According to HSE06+D3(BJ), TiS3 (space group Cmcm) (+1.5% biaxial strain in the (010) plane) has a theoretical band gap of 1.00 eV. Experimentally, unstrained TiS3 (P21/m) has a band gap of 0.9 eV (77 K, photocurrent spectroscopy). According to GW (G0W0 from PBEsol), AlCuBe2S4 (space group No. 121) has a theoretical band gap of 3.34 eV. At the HSE06 hybrid DFT level, InGaAl4P2Sb4 (space group Cm) shows a theoretical band gap of 1.37 eV. According to HSE06 hybrid DFT, LaScO3 (lanthanum scandate) (space group No. 148) has a theoretical band gap of 5.55 eV. Experimentally, LaScO3 (Pnma) has a band gap of 6.0 eV (onset of optical conductivity). According to MN15, BiCa2Br (space group No. 166) (uniaxial [0001] strain of +2%) has a theoretical band gap of 1.75 eV. According to HSE06 hybrid DFT, Cu4RhNb (space group No. 216) (at p = 6 GPa) has a theoretical band gap of 0.00 eV. At the HSE06 hybrid DFT level, NiNbGe (space group No. 129) (with the lattice vectors of ZrNiGe) shows a theoretical band gap of 0.00 eV. According to TASK, Zn3Hg3SeS3Te2 (space group No. 8) has a theoretical band gap of 0.96 eV.